Calculated properties

According to DFT (PBEsol), NiCo (space group P4/mmm) (superlattice with a 3 + 3 repeat) has a volume of 10 Å^3/atom.
According to HSE06 hybrid DFT, Na2K2PoTe (space group P4/nmm) (superlattice with a 2 + 2 repeat) has a calculated bandgap of 2.2 eV.
At the PBEsol+U level, xenotime-type gadolinium(III) arsenate shows an electron band mass of 0.44 m_e.
At the AM05 level, ordered SrNiCuSi0.5Ge0.5 (space group P3m1) (superlattice with a 2 + 2 repeat) shows a calculated bandgap of 0.0 eV.
According to DFT (PBEsol), ordered BaMg2Zn0.5Cd0.5Au (space group P4mm) (superlattice with a 2 + 2 repeat) (remark: doubtful) has a DOS within ~0.4 eV of E_F of 0.582 states/eV per atom.
At the r2SCAN meta-GGA level, Ti2HfTaC2N2 (space group C2/m) (2 + 2 superlattice) shows a volume of 11 Å^3/atom.
At the SevenNet-0 (machine-learned potential) level, ordered ZrVGe0.5Si0.5 (space group P4mm) shows a volume of 17 Å^3/atom.
In experiments on Sb (amorphous), the band gap is 0.1 eV. At the HSE06 hybrid DFT level, elemental antimony (Sb) (space group I4_1/amd) shows a calculated bandgap of 0.0 eV.
At the DFT (PBEsol) level, GaAg3Ca2 (space group R-3m) shows a ΔH_f of -0.3 eV atom⁻¹.
At the r2SCAN meta-GGA level, Cu2O3 (space group Fdd2) (remark: doubtful) shows a hole effective mass (harmonic mean over directions) of 5.663 m_e.
As measured, Ni3Sb (Pmmn) has a volume of 13.02 Å³/atom (diffraction). At the r2SCAN meta-GGA level, Ni3Sb (space group Pm-3m) shows a volume of 13 Å^3/atom.
According to DFT (PBEsol), NiAuO2 (space group R-3m) has a volume of 11 Å^3/atom.